Simulation summary

formula  symmetry  system  experiment  theory  remark  result
zincblende gallium antimonide  -  (331) slab  -  r2SCAN+rVV10  may be polar  surface energy σ 0.85 J/m2
monoclinic manganese(III) arsenate  No. 14  -  volume 11.89 Å³/atom (293 K, diffraction)  r2SCAN+U  -  volume per atom 12.0 Å³ per atom